DFT results

| Crystal | Symmetry | Case | Method | Calculated energy band gap [eV] | lab value |
|---|---|---|---|---|---|
| hexagonal Br1 H1 I1 Y1 | P63mc | +1% strain applied along the [0001] axis | RS-DDH | 4.61 | - |
| cubic Fe1 Mn2 Zn1 | F-43m | - | DFT (LDA) | 0.00 | - |
| cubic Li1 Pb1 Pd1 Y1 | F-43m | - | GW (G0W0 from r²SCAN) | 0.52 | - |
| WZ indium(III) arsenide | - | -1.6% strain applied along the [0001] axis | GW (G0W0 from HSE06) | 0.65 | InAs (wurtzite, P63mc): band gap 0.44 eV (nanostructure, 300 K, polarized photocurrent spectroscopy) |
| tetragonal Rh1 Ti2 V1 | P4/mmm | - | hybrid DFT (HSE06) | 0.00 | - |
| purple gold (AuAl2) | - | +2.4% (001) biaxial strain, out-of-plane dimension fixed | hybrid DFT (HSE06) | 0.00 | unstrained AuAl2 (Fm-3m): band gap 0 eV (a metal, no gap) |
| rhombohedral As1 Cu1 Rb5 Sb1 | R3m | in the Cs5CuSbAs lattice | DFT (r2SCAN) | 0.65 | - |
| hexagonal dilithium peroxide (LiO) | P-62m | - | DFT (r2SCAN) | 2.61 | LiO (P63/mmc): optical gap 3.0 eV (powder, 295 K, UV/Vis diffuse reflectance) |
| tetragonal Al1 As4 Ga2 In1 | I-4 | - | PBE0 | 2.02 | - |
| monoclinic Mg1 Pb1 S4 Sr2 | P2/m | - | hybrid DFT (HSE06) | 2.86 | - |
| monoclinic Bi1 O8 Sb1 V2 | P2 | - | hybrid DFT (HSE06) | 3.65 | - |
| tetragonal Ti1 Zr2 | I4/mmm | - | HSEsol | 0.00 | - |
| monoclinic Ba2 Ca1 O3 | C2/c | shear strain of +2.4% between the [001] and [010] directions | DD-r²SCANH | 5.69 | - |
| orthorhombic I3 K1 Sr1 | Cmcm | - | hybrid DFT (HSE06) | 4.80 | - |
| rhombohedral Ba1 Ca2 O8 Ta2 | R3m | - | DFT-PBEsol | 4.03 | - |
| tetragonal Au1 In2 Ti1 | P4/mmm | - | r²SCAN+SOC | 0.00 | - |
| monoclinic Cd1 K1 Na1 O2 | C2/m | - | MVS | 1.92 | - |
| Ta3Nb4 | I4/mmm | -0.75% biaxial strain in the (110) plane | HSEsol | 0.00 | - |
| monoclinic Cd1 Mg1 S2 Te2 Zn2 | P2 | - | HISS | 2.22 | - |
| monoclinic Ca1 Cu1 S3 Y1 | C2/m | - | hybrid DFT (HSE06) | 1.59 | - |
| hexagonal C2 In1 Sn1 Ti4 | P-6m2 | in the Ti4InAlC2 lattice | DFT-PBEsol | 0.00 | - |
| trigonal C1 Ge8 Si3 | P3m1 | - | MS2 | 0.00 | - |
| tetragonal P2 Pt1 Y1 | I-4m2 | - | hybrid DFT (HSE06) | 0.00 | - |
| monoclinic As2 Ca1 O8 Pt1 | C2/m | +2% (001) biaxial strain, out-of-plane dimension fixed | vdW-DF3-opt1 | 1.29 | - |
| trigonal Ag1 F6 Ga1 Sn1 | P312 | (11-20) in-plane biaxial strain of -2% | GLLB-SC | 4.81 | - |
| monoclinic In1 S1 Sb3 Te5 | Pm | - | HSE06+D3(BJ) | 0.40 | - |
| YTaO4 | Cmc21 | on the lattice of LaTaO4 | hybrid DFT (HSE06) | 4.98 | YTaO4 (phase not stated): optical gap 5.1 eV (undoped, absorption and luminescence spectra) |
| SrYAl4 | I-4m2 | - | OFR2 | 0.00 | - |
| Zn2Hg4TeSe5 | Cm | - | hybrid DFT (HSE06) | 0.57 | - |
| tetragonal I1 K2 N3 | P4/mbm | - | DFT-PBEsol | 3.94 | - |
| AlGe | Cm | - | hybrid DFT (HSE06) | 0.00 | - |
| LuSeO3F | P21/m | - | hybrid DFT (HSE06) | 5.54 | - |